Simulation summary

GAM gives La2AgCu (P4/mmm) a mean atomic volume of 28 Å^3/atom.

HSE06 hybrid DFT gives trigonal Al3In3P2Sb4 (P3m1) a mean atomic volume of 29 Å^3/atom.

GGA-PBEsol gives Ag3NbS2TeSe (Cm) a mean atomic volume of 28 Å^3/atom.

r2SCAN+D3(BJ) gives rhombohedral In2Y2S (R-3m) (+1% biaxial strain in the (0001) plane) a mean atomic volume of 26 Å^3/atom.

GGA-PBEsol predicts that rhombohedral Zn3Cd4S6Se (R3m) (+1% biaxial strain in the (0001) plane) has a mean atomic volume of 23 Å^3/atom.

HSE06 hybrid DFT gives InCuSb (F-43m) a mean atomic volume of 22 Å^3/atom.

GGA-PBEsol predicts that orthorhombic Mo3CrW2 (Amm2) has a mean atomic volume of 15 Å^3/atom.

vdW-DF3-opt1 gives cuprite (Cu2O) (at 2 GPa) a mean atomic volume of 12 Å^3/atom. In experiments on Cu2O (Pn-3m) at ambient pressure, the volume is 12.96 Å³/atom (diffraction).

AM05 gives orthorhombic CuIrHf (Cmcm) (+0.8% biaxial strain in the (010) plane) a mean atomic volume of 16 Å^3/atom.

PET-MAD-S 1.6 (machine-learned potential) predicts that trigonal MgCd3S2Te2 (P3m1) (at 6 GPa) has a mean atomic volume of 27 Å^3/atom.

SG4 gives monoclinic ZrLi2RbKTe4 (P2) a mean atomic volume of 34 Å^3/atom.

HISS gives orthorhombic MgHg4S4Te (Imm2) a mean atomic volume of 26 Å^3/atom.